Task: estimate the r2SCAN+rVV10 result for orthorhombic CuAuS (space group Cmcm).
Answer: volume 18.1 Å³/atom

Task: estimate the PBE result for triclinic MgFe2SiO6 (space group P-1).
Answer: density 3.98 g/cm³, energy above competing phases 51 meV/atom and cohesive energy 5.45 eV/atom

Q: What does r2SCAN give for tetragonal MnAu2 (space group I4/mmm)?
A: The density is 14.84 g/cm³, the energy above competing phases is -13 meV/atom, the cohesive energy is 3.66 eV/atom and the states at Fermi level is 0.32 per eV per atom.
Experimentally, it has a density of 15.33 g/cm³ (body-centred tetragonal, powder, Debye-Scherrer X-ray diffraction).

Q: What does r2SCAN give for LiZr2OsCu2 (space group P-3m1)?
A: The density is 8.74 g/cm³, the energy above competing phases is 128 meV/atom, the cohesive energy is 4.98 eV/atom and the states at Fermi level is 0.63 per eV per atom.

Q: What does r2SCAN+rVV10 give for cubic BZO?
A: The density is 6.23 g/cm³, the energy above competing phases is -54 meV/atom and the cohesive energy is 7.02 eV/atom.
When it is measured, the density is 6.26 g/cm³ (cubic, theoretical density).

Q: What does a study of an altermagnet's splitting in HSE06 (with r2SCAN+U's k-mesh correction) give for KTiF3 (space group Pnma) (remark: from a coarse k-mesh)?
A: The mean altermagnetic splitting in HSE06 is 0.001 eV.

Task: estimate the r2SCANh result for Cu2CoO4 (space group P-1).
Answer: theoretical band gap 0.79 eV

Q: What does r2SCAN give for monoclinic Rh3Se4 (space group C2/m)?
A: The density is 7.96 g/cm³, the energy above competing phases is 38 meV/atom, the cohesive energy is 4.23 eV/atom and the states at Fermi level is 0.36 per eV per atom.

Q: What does r2SCAN give for monoclinic ErS2 (space group P2_1/c)?
A: The volume is 19.6 Å³/atom.

Task: estimate the r2SCAN result for hexagonal Mg2Au4ZnPb (space group P6_3/mmc).
Answer: volume 18.9 Å³/atom

Task: estimate the PBEsol+U+V result for monoclinic MnSO3F2 (space group Cc).
Answer: d share of the valence-band top by PBEsol+U+V 38 %, mean U by linear response 6.54 eV and mean V to the ligands by linear response 1.48 eV

Q: What does r2SCAN give for tetragonal Ca2TiF6 (space group I4/mmm)?
A: The net moment is 0.22 μB/atom.

Q: What does r2SCAN give for tetragonal Ti2AuZn (space group I4/mmm)?
A: The volume is 16.1 Å³/atom.

Q: What does r2SCANh give for MgGeN2 (space group I-42d)?
A: The net moment is 0.00 μB/atom.

Task: estimate the r2SCAN+U result for orthorhombic Co3FeO4 (space group I222).
Answer: largest atomic moment 3.28 μB, magnetisation 0.00 T and lead of parallel spins over the best other order -100 meV per magnetic atom

Task: estimate the r2SCAN result for tetragonal spinel copper(II) chromite.
Answer: largest altermagnetic splitting 0.25 eV, mean altermagnetic splitting 0.039 eV and lead of the best altermagnetic order over the best other 1.3 meV per magnetic atom

Task: estimate the r2SCAN result for CuBe3GaTe5 (space group P1).
Answer: volume 24.4 Å³/atom

Task: estimate the r2SCAN result for Co4Ni (space group R-3m).
Answer: net moment 1.70 μB/atom

Q: What does r2SCAN give for hexagonal Re3Ru2Be (space group P-62m)?
A: The volume is 13.6 Å³/atom.

Q: What does r2SCAN give for LiV3O6(TeO3)2 (space group P-1)?
A: The volume is 12.7 Å³/atom.
Experimentally, LiV3O6(TeO3)2 (P-1) has a volume of 12.83 Å³/atom (120 K, diffraction).

Q: What does r2SCAN give for rhombohedral CsZn4SbAs2 (space group R-3m)?
A: The density is 5.54 g/cm³, the cohesive energy is 2.17 eV/atom and the states at Fermi level is 0.032 per eV per atom.

Task: estimate the r2SCAN result for Cs2Cu3O4 (space group R-3m).
Answer: energy of formation -0.99 eV/atom

Q: What does r2SCAN+U give for Sr2MnSF4 (space group P63/mmc)?
A: The net moment is 0.00 μB/atom.

Task: estimate the r2SCAN result for orthorhombic CrS (chromium monosulfide) (space group Cmcm).
Answer: density 4.34 g/cm³, energy above competing phases 34 meV/atom, cohesive energy 4.08 eV/atom and states at Fermi level 0.43 per eV per atom
As measured, CrS (phase not stated) has a density of 4.091 g/cm³ (x-ray) and a cohesive energy of 824 kJ/mol (heats of formation).